Computed values

manganese disulfate in P-3 by r²SCAN+U+rVV10 (remark: the magnetic order is undecided) → largest atomic moment 2.67 μB, magnetisation 0.27 T, lead of parallel spins over the best other order 0.0 meV per magnetic atom
HfMn2N in P4/nmm by DFT (r2SCAN) → largest atomic moment 3.61 μB, magnetisation 0.00 T, size of the spin polarisation at Fermi level 0.00 %
Ni5Cu12O in P-4m2 by DFT (r2SCAN) (remark: the magnetic order is undecided) → largest atomic moment 0.94 μB, magnetisation 0.22 T, size of the spin polarisation at Fermi level 49 %, lead of parallel spins over the best other order 2 meV per magnetic atom
CsSc3Ru2Sn in I4/mmm by DFT (r2SCAN) (remark: the magnetic order is undecided) → largest atomic moment 0.06 μB, magnetisation 0.01 T, size of the spin polarisation at Fermi level 3 %
Ni13Rh2O16 in R-3m by r²SCAN+U → largest atomic moment 1.69 μB, magnetisation 0.08 T, lead of parallel spins over the best other order -91 meV per magnetic atom
BaScO2 in P4/nmm by DFT (r2SCAN) (remark: the magnetic order is undecided) → largest atomic moment 0.17 μB, magnetisation 0.14 T, size of the spin polarisation at Fermi level 36 %
Ga15TcON15 in Cm by DFT (r2SCAN) → largest atomic moment 2.73 μB, magnetisation 0.00 T, lead of parallel spins over the best other order -4 meV per magnetic atom
CuMoO4 in C2/c by r²SCAN+U → largest atomic moment 0.65 μB, magnetisation 0.00 T, lead of parallel spins over the best other order -2 meV per magnetic atom
MnGaO3 in C2/m by DFT (r2SCAN) → largest atomic moment 3.29 μB, magnetisation 0.00 T, lead of parallel spins over the best other order -41 meV per magnetic atom
Zr3Ni2Zn in P4/mmm by DFT (r2SCAN) → largest atomic moment 0.48 μB, magnetisation 0.00 T, size of the spin polarisation at Fermi level 0.00 %, lead of parallel spins over the best other order -5.5 meV per magnetic atom
MnNi in P4/nmm by DFT (r2SCAN) → largest atomic moment 3.51 μB, magnetisation 0.00 T, size of the spin polarisation at Fermi level 0.00 %, lead of parallel spins over the best other order -141 meV per magnetic atom
Sc3CuZn2N in P4/nmm by DFT (r2SCAN) (remark: the magnetic order is undecided) → largest atomic moment 0.16 μB, magnetisation 0.04 T, size of the spin polarisation at Fermi level 4 %, lead of parallel spins over the best other order 1 meV per magnetic atom
V2W3Hg in P4/nmm by DFT (r2SCAN) (remark: the magnetic order is undecided) → largest atomic moment 1.51 μB, magnetisation 0.00 T, size of the spin polarisation at Fermi level 0.00 %, lead of parallel spins over the best other order -2 meV per magnetic atom
NiCr2O4 in I41/amd by r²SCAN+U (remark: the magnetic order is undecided) → largest atomic moment 2.44 μB, magnetisation 0.16 T [experiment: net moment 0.0429 μB/atom; NiCr2O4 (Fddd): ordered moment 1.83 μB (for Ni, 2 K, neutron powder diffraction)]
Ni2Pt in P2_1/m by DFT (r2SCAN) → largest atomic moment 0.99 μB, magnetisation 0.63 T, size of the spin polarisation at Fermi level 63 %, lead of parallel spins over the best other order 14 meV per magnetic atom
Y9In3N2 in P-3m1 by r²SCAN+rVV10 (remark: the magnetic order is undecided) → largest atomic moment 0.08 μB, magnetisation 0.06 T, size of the spin polarisation at Fermi level 29 %